First-principles data

At the GGA-PBEsol level, SnC (P6$_{3}$mc, #186) ((0001)-plane biaxial strain: +2%) shows a hole mass (harmonic mean over directions) of 0.183 m_e, an energy relative to the unstrained cell of 11.97 meV/atom and a mean in-plane stress, positive in tension of 6.132 GPa.
According to MACE-MPA-0 (machine-learned potential), Zn$_{4}$STe$_{2}$Se (Pmm2, #25) has a bulk modulus of 51 GPa.
According to AM05, ScGaAl$_{2}$N$_{4}$ (P3m1, #156) (P3m1 site ordering, fraction of unlike pairs = 20%) has a calculated band gap of 2.97 eV.
According to GGA-PBE, SnSiO4 (P321) has a hole mass (harmonic mean over directions) of 1.581 m_e.
At the GGA-PBEsol level, a freestanding sheet of PbO shows a lattice constant a of 4.717 Å, a lattice constant b of 5.539 Å, a mean distance to the nearest neighbour of 2.229 Å, a height between the outermost atoms of 2.713 Å, a shortest distance from O to its first shell of neighbours of 2.229 Å and a longest distance from O to its first shell of neighbours of 2.463 Å.
Experimentally, BiFeO3 (R3c) has an ordered moment of 3.9 μB (for Fe, give or take 0.2, including the spin that spreads onto neighbouring oxygen, at 5 K, by inelastic neutron scattering, on a single crystal). At the GGA-PBEsol level, R-phase BiFeO$_{3}$ (+1% uniaxial strain parallel to [0001]) shows a largest spin moment on one atom of 3.620 μB, an energy relative to the unstrained cell of 0.330 meV/atom and a uniaxial stress, positive in tension of 1.206 GPa.
At the PBE+U level, Gd$_{2}$Tl$_{15}$Ge$_{2}$ (R-3m, #166) shows a largest spin moment on one atom of 7.040 μB.
According to GGA-PBEsol, ordered In$_{0.75}$Ga$_{0.25}$P (P-43m, #215) has a bulk modulus of 70 GPa.
At the GGA-PBEsol level, NaAuSe (P4/nmm, #129) shows a density of 7.902 g/cm³, a mean distance to the nearest neighbour of 2.857 Å, a lattice constant a of 4.155 Å, a lattice constant c of 7.277 Å and a mean distance from the Au site to its 4 nearest neighbours of 2.791 Å.
According to GGA-PBE, PbSnO3 (Pm-3m) (on the lattice of PbTiO3) has a lowest optical phonon at the zone centre (negative if imaginary) of -88.32 cm⁻¹.
At the DFT-LDA level, WPF (P-6m2) (at 3 GPa) shows a volume of 13.5 Å³ per atom.
At the GGA-PBE level, Pb$_{2}$Zn$_{2}$S$_{3}$Te (P3m1, #156) shows a hole mass (harmonic mean over directions) of 0.641 m_e.
At the GGA-PBEsol level, AgYO$_{2}$ (P6$_{3}$/mmc, #194) shows a static permittivity of 10.6.
According to PET-MAD-S 1.6 (machine-learned potential), GaInAsSb (P3m1, #156) has a bulk modulus of 52 GPa.
According to MACE-MPA-0 (machine-learned potential), YScAlN3 (P3m1) (+1.5% biaxial strain in the (0001) plane) has an energy relative to the unstrained cell of 6.697 meV/atom and a mean in-plane stress, positive in tension of 6.058 GPa.
At the PET-OMAD-S (machine-learned potential) level, Au$_{2}$CuInBi (P3m1, #156) shows a shear modulus (Hill average) of 9.99 GPa, a Young's modulus (Hill average) of 28.87 GPa, an elastic constant C11 of 114.3 GPa, an elastic constant C12 of 92.27 GPa, an elastic constant C13 of 72.00 GPa and an elastic constant C33 of 105.0 GPa.